Simulation summary

When Ti7IrSi8 in Pm (-0.5% biaxial strain in the (001) plane) is calculated with PBE, the D(E) averaged from about 0.4 eV below to about 0.4 eV above E_F is 0.489 states/eV per atom.

We ran PBE on cubic Si3N4 and found that its atomic volume is 8.4 Å^3/atom. When Si3N4 (P63/m) is measured, the volume is 10.40 Å³/atom (295 K, diffraction).

We ran PBEsol on Cs2Ge2Cl3Br3 in P-4m2 and found that its harmonic average of the effective mass of holes over crystal directions is 0.086 m_e.

When ordered AlAs0.5Sb0.5 in R3m (+1.6% biaxial strain in the (0001) plane) is calculated with PET-OMat-S+D3(BJ) (machine-learned potential), the lowest zone-center optical phonon frequency (negative if imaginary) is 55.29 1/cm.

When NaZnP in P63mc is calculated with PBEsol, the computed band gap E_g is 0.63 eV.

When KNbO3 in P4mm is calculated with PBE, the mean electronic dielectric constant ε_∞ is 5.874, the orientationally averaged refractive index in the long-wavelength limit is 2.424 and the birefringence Δn (n_e − n_o) is -0.133. Measurements on KNbO3 (Amm2) find an electronic permittivity of 4.69 and a refractive index of 2.33 (at 633 nm). Measurements on KNbO3 (orthorhombic, Amm2) find a size of the birefringence of 0.1789 (single crystal, at 532 nm).

We ran PBEsol on HgMnTe2 in R3m (remark: not the ground state; doubtful: it includes the strain energy of another functional's geometry) and found that its formation energy is 0.01 eV per atom.

When a 2D sheet of HfZrS2Se2 (+2% biaxial strain in its plane) is calculated with PBE, the strain energy per atom is 8.436 meV/atom and the average in-plane stress σ_2D (+ tensile, − compressive) is 1.618 N/m.

When HfZrWC in P-6m2 (-1% uniaxial strain along [0001]) is calculated with TPSS, the D(E) averaged from about 0.2 eV below to about 0.2 eV above E_F is 0.879 states/eV per atom.

We ran PBEsol on Sr2HfTiO6 in Pmm2 (+2.25% uniaxial strain along [100]) and found that its strain energy per atom is 5.426 meV/atom and its σ_uniaxial (tensile > 0) is 6.111 GPa.

When Ba2LaTaO6 in P4/mmm is calculated with PBEsol, the formation energy is -2.94 eV per atom.

We ran PBE on AlB2-type ScB2 in P6/mmm and found that its D(E) averaged from about 0.2 eV below to about 0.2 eV above E_F is 0.309 states/eV per atom and its average electron speed at the Fermi level is 5.966 10⁵ m/s.

We ran PBEsol on TaWCN in R3m and found that its unit cell dimension a is 3.118 Å, its cell parameter along the c axis is 15.21 Å, its theoretical density is 15.20 g/cc, its mean nearest-neighbor separation is 2.136 Å, its minimum first-shell coordination distance d_min of C is 2.079 Å and its longest C bond length in the first coordination shell is 2.169 Å.

We ran PBEsol on ScBAl2N4 in Pm and found that its average nearest-neighbor distance at the 4-coordinate B site is 1.665 Å.

When Ba2TiRuO6 in P4/mmm is calculated with LDA, the theoretical density is 7.126 g/cc, the mean nearest-neighbor separation is 2.114 Å, the unit cell dimension a is 5.585 Å, the cell parameter along the c axis is 3.882 Å and the average nearest-neighbor distance at the 12-coordinate Ba site is 2.777 Å.

We ran PBEsol on full-Heusler MnFe2Si and found that its lowest zone-center optical phonon frequency (negative if imaginary) is 252.1 1/cm.

When NbTiS4 in P-6m2 is calculated with rVV10, the D(E) averaged from about 0.2 eV below to about 0.2 eV above E_F is 0.590 states/eV per atom.

When Al in Fm-3m is calculated with PBEsol, the D(E) averaged from about 0.2 eV below to about 0.2 eV above E_F is 0.383 states/eV per atom, the average electron speed at the Fermi level is 14.96 10⁵ m/s, the polycrystalline shear modulus in the Voigt-Reuss-Hill approximation is 34.89 GPa, the Young's modulus (Voigt–Reuss–Hill average) is 91.77 GPa, the C11 is 121.9 GPa and the C12 is 63.07 GPa. As measured, it has a shear modulus of 25 GPa (approximate), a Young's modulus of 69 GPa (wire), a C11 of 106.75 GPa (single crystal, 298 K) and a C12 of 61 GPa (fcc, single crystal, 298 K).

We ran PBEsol on KBiO3 in Pm-3m (on the lattice of KNbO3) and found that its bulk elastic modulus is 205 GPa.

We ran PW91 on TiSi2O6 in C222 and found that its atomic volume is 16.0 Å^3/atom.

When a sheet of Ga2SeS is calculated with HSE06@PBE (remark: doubtful), the ionization potential (IP) is 6.44 eV.

When ordered ZnS0.8Se0.2 in R3m is calculated with LDA, the harmonic average of the effective mass of holes over crystal directions is 0.391 m_e.

We ran MACE-MPA-0 (machine-learned potential) on Au4ZrS4 in I-42m and found that its atomic volume is 23.1 Å^3/atom.

We ran r²SCAN on ordered Hf0.5Ti0.5C in P-6m2 and found that its computed band gap E_g is 0.00 eV.

When RbLaS2 in R-3m (+1% biaxial strain in the (0001) plane) is calculated with PBE, the ε_⊥ (normal to the (0001) plane) is -0.726 %.

When ordered Sn0.5Ge0.5 in P63/mmc is calculated with r²SCAN, the longitudinal sound speed in the polycrystalline material is 3.529 km/s, the transverse sound velocity v_t of the polycrystalline aggregate is 1.670 km/s and the θ_D from elastic constants is 193.3 K.

When ordered In0.5Al1.5O3 in R-3 (on the lattice of GaAl3O6) is calculated with r2SCAN0, the computed band gap E_g is 7.70 eV.

We ran PBEsol on SrAlP in P4/nmm and found that its atomic volume is 26.1 Å^3/atom.

When AlBN2 in P-6m2 (at 6 GPa) is calculated with LDA (VWN), the harmonic average of the effective mass of holes over crystal directions is 1.717 m_e.

We ran r²SCAN on MgCd2HgS4 in P3m1 and found that its formation energy is -0.86 eV per atom.

When a sheet of SbVTe4 (-1.5% uniaxial strain in its plane, at right angles to a shortest lattice vector) is calculated with PBE, the unit cell dimension a is 3.783 Å, the b-axis lattice constant is 7.217 Å, the mean nearest-neighbor separation is 2.763 Å, the height difference Δz between the highest and lowest atoms is 3.457 Å, the minimum first-shell coordination distance d_min of Te is 2.705 Å and the longest Te bond length in the first coordination shell is 2.984 Å.

We ran LDA on WMoS3Se in P3m1 (+2% biaxial strain in the (0001) plane) and found that its computed band gap E_g is 0.41 eV.